LiBaSb [No. 194]; evGW0 from r2SCAN; minimum direct band gap (evGW0) 1.92 eV
SiSe [No. 36]; evGW0 from r2SCAN; minimum direct band gap (evGW0) 1.54 eV
Ga2SnTe [I-42d]; evGW0 from r2SCAN; minimum direct band gap (evGW0) 0.59 eV
Sr2YTaO6 [No. 14]; evGW0 from r2SCAN; minimum direct band gap (evGW0) 6.48 eV [experiment: band gap = 4.7 eV (powder, diffuse reflectance)]
Zn2SnS4 [No. 121]; evGW0 from r2SCAN; minimum direct band gap (evGW0) 3.38 eV
In2GeTe [I-42d]; evGW0 from r2SCAN; minimum direct band gap (evGW0) 0.48 eV
Sc4In2O9 [No. 165]; evGW0 from r2SCAN; minimum direct band gap (evGW0) 6.14 eV
Al5As3S3 [No. 8]; evGW0 from r2SCAN; minimum direct band gap (evGW0) 3.05 eV
SrZnO2 [Pnma]; evGW0 from r2SCAN; minimum direct band gap (evGW0) 4.78 eV [experiment: SrZnO2 (Pnma): band gap = 3.95 eV (nanostructure, optical absorption edge)]
CdInSbTe [R3m]; evGW0 from r2SCAN; minimum direct band gap (evGW0) 0.85 eV
Hg3BeSe4 [No. 121]; evGW0 from r2SCAN; minimum direct band gap (evGW0) 0.81 eV
SrAl2As2O7 [R32]; evGW0 from r2SCAN; minimum direct band gap (evGW0) 7.54 eV
PbSb2O6-type SrSb2O6 [No. 162]; evGW0 from r2SCAN; minimum direct band gap (evGW0) 6.32 eV
Cd5OS4 [No. 119]; evGW0 from r2SCAN; minimum direct band gap (evGW0) 2.07 eV
Mg2Sn3O8 [No. 186]; evGW0 from r2SCAN; minimum direct band gap (evGW0) 4.96 eV
MgGa2SiN4 [No. 31]; evGW0 from r2SCAN; minimum direct band gap (evGW0) 5.19 eV
CdCN2 [No. 166]; evGW0 from r2SCAN; minimum direct band gap (evGW0) 4.36 eV
CaCd2P2 [No. 164]; evGW0 from r2SCAN; minimum direct band gap (evGW0) 1.70 eV [experiment: band gap = 1.58 eV (powder, photoluminescence)]
SrZn2O3 [No. 31]; evGW0 from r2SCAN; minimum direct band gap (evGW0) 4.07 eV
Ga2AlTe3 [No. 12]; evGW0 from r2SCAN; minimum direct band gap (evGW0) 2.54 eV
CdInPS [No. 160]; evGW0 from r2SCAN; minimum direct band gap (evGW0) 1.73 eV
MgZnGe2As4 [No. 82]; evGW0 from r2SCAN; minimum direct band gap (evGW0) 1.39 eV
B2 CaO; evGW0 from r2SCAN; minimum direct band gap (evGW0) 6.23 eV [experiment: CaO (NaCl type, Fm-3m): smallest direct gap = 6.88 eV (single crystal, 2 K, direct gap at X point)]
As2SO6 [No. 18]; evGW0 from r2SCAN; minimum direct band gap (evGW0) 7.59 eV
zinc-blende InP; evGW0 from r2SCAN; minimum direct band gap (evGW0) 1.51 eV [experiment: band gap = 1.42 eV (zincblende, 0 K)]
ZnBeO2 [No. 122]; evGW0 from r2SCAN; minimum direct band gap (evGW0) 5.82 eV
InAlN2 [No. 26]; evGW0 from r2SCAN; minimum direct band gap (evGW0) 2.94 eV [experiment: Al0.5In0.5N (alloy, wurtzite, P63mc): optical gap = 2.56 eV (film, sputtered on sapphire, degenerate n-type 10^20-10^21 cm-3, Burstein-Moss shifted)]
YMoB4 [No. 55]; evGW0 from r2SCAN; minimum direct band gap (evGW0) 0.49 eV [experiment: band gap = 0.28 eV (resistivity vs temperature)]
HfSe3 [No. 11]; evGW0 from r2SCAN; minimum direct band gap (evGW0) 1.66 eV
Mg3BN3 [No. 194]; evGW0 from r2SCAN; minimum direct band gap (evGW0) 3.51 eV
BaZn2O3 [No. 71]; evGW0 from r2SCAN; minimum direct band gap (evGW0) 4.41 eV
chalcopyrite MgSiAs2 [I-42d]; evGW0 from r2SCAN; minimum direct band gap (evGW0) 2.14 eV [experiment: band gap = 1.83 eV]